{"formula": "Au4InGe", "sg": "P-6m2", "xc": "PBE", "average DOS within approximately ±0.2 eV of the Fermi level [states/eV per atom]": 0.325}
{"formula": "Ti3MoN2 (titanium molybdenum nitride)", "sg": "Imm2", "case": "-3% biaxial strain in the (100) plane", "xc": "r2SCAN", "remark": "doubtful: the average over energy may be far from the value at the Fermi level itself, and can even change the other way", "average DOS within approximately ±0.2 eV of the Fermi level [states/eV per atom]": 0.609}
{"formula": "Sr2ZrMnO6 (strontium zirconium manganese oxide)", "sg": "P4/mmm", "xc": "PBEsol", "remark": "doubtful", "average DOS within approximately ±0.2 eV of the Fermi level [states/eV per atom]": 0.159, "degree of spin polarisation around EF [%]": 90.42}
{"formula": "NiPt3Ge2Si2", "sg": "Pm", "case": "+4.5% shear strain between [010] and [100]", "xc": "PBE", "average DOS within approximately ±0.2 eV of the Fermi level [states/eV per atom]": 0.303, "energy relative to the unstrained structure [meV atom⁻¹]": 6.846, "shear component of the stress tensor [GPa]": 3.125}
{"formula": "CoNi3Ge4 (cobalt nickel germanide)", "sg": "Pm", "case": "-3% uniaxial strain along [001], other dimensions held", "xc": "PBEsol", "average DOS within approximately ±0.2 eV of the Fermi level [states/eV per atom]": 0.322, "energy relative to the unstrained structure [meV atom⁻¹]": 8.518, "stress along the uniaxial loading direction (positive for tension) [GPa]": -7.007}
{"formula": "IrPdGe (iridium palladium germanide)", "sg": "P4/nmm", "xc": "LDA", "average DOS within approximately ±0.2 eV of the Fermi level [states/eV per atom]": 0.684}
{"formula": "SiC", "sg": "P-6m2", "xc": "PBE", "average DOS within approximately ±0.2 eV of the Fermi level [states/eV per atom]": 0.284, "mean Fermi speed [10⁵ m/s]": 10.78}
{"formula": "NbTa2O6", "sg": "P-3m1", "xc": "PBE", "average DOS within approximately ±0.2 eV of the Fermi level [states/eV per atom]": 0.553}
{"formula": "SnGe3 (tin germanide)", "sg": "P6_3mc", "case": "+3% uniaxial strain along [0001], other dimensions held", "xc": "r2SCAN", "average DOS within approximately ±0.2 eV of the Fermi level [states/eV per atom]": 0.046, "energy relative to the unstrained structure [meV atom⁻¹]": 9.050, "stress along the uniaxial loading direction (positive for tension) [GPa]": 3.827}
{"formula": "intermetallic NbW6", "sg": "Fmmm", "xc": "PBE", "average DOS within approximately ±0.2 eV of the Fermi level [states/eV per atom]": 0.409}
{"formula": "Ni3Ru", "sg": "R-3m", "xc": "LDA", "average DOS within approximately ±0.2 eV of the Fermi level [states/eV per atom]": 1.782, "mean Fermi speed [10⁵ m/s]": 2.267, "degree of spin polarisation around EF [%]": -26.90, "largest on-site spin moment [μB]": 0.417}
{"formula": "Zn3SSe2", "sg": "P-3m1", "xc": "PBEsol", "remark": "doubtful", "average DOS within approximately ±0.2 eV of the Fermi level [states/eV per atom]": 0.293}
{"formula": "ScHf2Nb", "sg": "Pmm2", "case": "+1.5% biaxial strain in the (001) plane", "xc": "PBEsol", "average DOS within approximately ±0.2 eV of the Fermi level [states/eV per atom]": 0.969, "mean Fermi speed [10⁵ m/s]": 2.800}
{"formula": "ZrTiSi2 (zirconium titanium silicide)", "sg": "Pmn2_1", "case": "+1% biaxial strain in the (001) plane, other dimensions held", "xc": "PBE", "average DOS within approximately ±0.2 eV of the Fermi level [states/eV per atom]": 0.305, "energy relative to the unstrained structure [meV atom⁻¹]": 3.245, "average in-plane normal stress (+ tensile, − compressive) [GPa]": 3.291}
{"formula": "intermetallic Ti3Al5", "sg": "Pmmm", "case": "+1% biaxial strain in the (010) plane", "xc": "PBEsol", "average DOS within approximately ±0.2 eV of the Fermi level [states/eV per atom]": 0.601, "energy relative to the unstrained structure [meV atom⁻¹]": 2.218, "average in-plane normal stress (+ tensile, − compressive) [GPa]": 2.182}
{"formula": "Ni3Cu3Sn2", "sg": "Pm", "case": "-3% uniaxial strain along [100], other dimensions held", "xc": "LDA", "average DOS within approximately ±0.2 eV of the Fermi level [states/eV per atom]": 0.434, "energy relative to the unstrained structure [meV atom⁻¹]": 8.802, "stress along the uniaxial loading direction (positive for tension) [GPa]": -7.795}
{"formula": "NbSi4C5", "sg": "I-4m2", "xc": "PBE", "average DOS within approximately ±0.2 eV of the Fermi level [states/eV per atom]": 0.300}
{"formula": "SiSbBr", "sg": "P3m1", "case": "on the lattice of SiSbI", "xc": "WC", "remark": "doubtful", "average DOS within approximately ±0.2 eV of the Fermi level [states/eV per atom]": 0.281}
{"formula": "TaWSe2Te2", "sg": "P-6m2", "case": "-3% uniaxial strain along [1-100]", "xc": "PBE", "average DOS within approximately ±0.2 eV of the Fermi level [states/eV per atom]": 0.538}
{"formula": "ZrMo2N3", "sg": "Immm", "xc": "r2SCAN", "average DOS within approximately ±0.2 eV of the Fermi level [states/eV per atom]": 0.471}
{"formula": "intermetallic Cu6InBi", "sg": "Pmm2", "xc": "PBE+SOC", "average DOS within approximately ±0.2 eV of the Fermi level [states/eV per atom]": 0.290}
{"formula": "hcp Ti", "xc": "LDA", "average DOS within approximately ±0.2 eV of the Fermi level [states/eV per atom]": 1.068, "mean Fermi speed [10⁵ m/s]": 2.727}
{"formula": "VReS2Te2", "sg": "P-6m2", "case": "-1.5% biaxial strain in the (0001) plane", "xc": "r2SCAN+rVV10", "average DOS within approximately ±0.2 eV of the Fermi level [states/eV per atom]": 0.476}
{"formula": "fct PtFe", "xc": "PBEsol", "average DOS within approximately ±0.2 eV of the Fermi level [states/eV per atom]": 0.642, "mean Fermi speed [10⁵ m/s]": 5.193, "degree of spin polarisation around EF [%]": -35.39, "largest on-site spin moment [μB]": 2.836, "lab value": "ordered moment 2.8 μB (for Fe, by neutron diffraction, on a bulk sample)"}
{"formula": "LiFeS2 (lithium iron sulfide)", "sg": "P-3m1", "xc": "vdW-DF-cx", "average DOS within approximately ±0.2 eV of the Fermi level [states/eV per atom]": 0.935, "mean Fermi speed [10⁵ m/s]": 1.094, "degree of spin polarisation around EF [%]": -99.14, "largest on-site spin moment [μB]": 0.968}
{"formula": "TiGe (titanium germanide)", "sg": "R-3m", "case": "on the lattice of PbGe", "xc": "LDA", "average DOS within approximately ±0.2 eV of the Fermi level [states/eV per atom]": 1.550, "mean Fermi speed [10⁵ m/s]": 2.355, "degree of spin polarisation around EF [%]": 32.64, "largest on-site spin moment [μB]": 0.571}
{"formula": "BaAl4", "sg": "I4/mmm", "case": "-0.75% uniaxial strain along [001]", "xc": "BLYP", "average DOS within approximately ±0.2 eV of the Fermi level [states/eV per atom]": 0.295, "energy relative to the unstrained structure [meV atom⁻¹]": 0.361, "stress along the uniaxial loading direction (positive for tension) [GPa]": -0.589}
{"formula": "Pd3Au", "sg": "Pm-3m", "case": "on the lattice of Cu3Au", "xc": "PBEsol+SOC", "remark": "doubtful", "average DOS within approximately ±0.2 eV of the Fermi level [states/eV per atom]": 1.106}
{"formula": "cubic NbC", "xc": "LDA", "average DOS within approximately ±0.2 eV of the Fermi level [states/eV per atom]": 0.354, "mean Fermi speed [10⁵ m/s]": 8.301, "Voigt–Reuss–Hill shear modulus [GPa]": 223.9, "E_VRH [GPa]": 549.5, "c11 [GPa]": 753.4, "c12 [GPa]": 126.9, "lab value": "shear modulus 200 GPa (cubic, 293 K), Young's modulus 580 GPa, C11 620 GPa (rock salt, single crystal), C12 200 GPa (rock salt, single crystal)"}
{"formula": "α-Sn", "sg": "Fd-3m", "xc": "PBE", "average DOS within approximately ±0.2 eV of the Fermi level [states/eV per atom]": 0.086, "Voigt–Reuss–Hill shear modulus [GPa]": 20.33, "E_VRH [GPa]": 51.28, "c11 [GPa]": 54.83, "c12 [GPa]": 26.23, "c44 [GPa]": 25.75, "lab value": "C11 69 GPa (cubic, single crystal), C12 29.3 GPa (semiconducting form), C44 36.2 GPa (gray tin, 300 K); Sn (I41/amd): shear modulus 21 GPa (polycrystal, rolled), Young's modulus 44.3 GPa (tensile)"}
{"formula": "intermetallic Nb2CuAl", "sg": "Pmmm", "xc": "rev-vdW-DF2", "average DOS within approximately ±0.2 eV of the Fermi level [states/eV per atom]": 0.665, "mean Fermi speed [10⁵ m/s]": 3.830}
{"formula": "intermetallic RuNiAl3", "sg": "I4mm", "xc": "PBE", "average DOS within approximately ±0.2 eV of the Fermi level [states/eV per atom]": 0.318, "Voigt–Reuss–Hill shear modulus [GPa]": 84.93, "E_VRH [GPa]": 216.2, "c11 [GPa]": 248.2, "c12 [GPa]": 128.8, "c13 [GPa]": 104.3}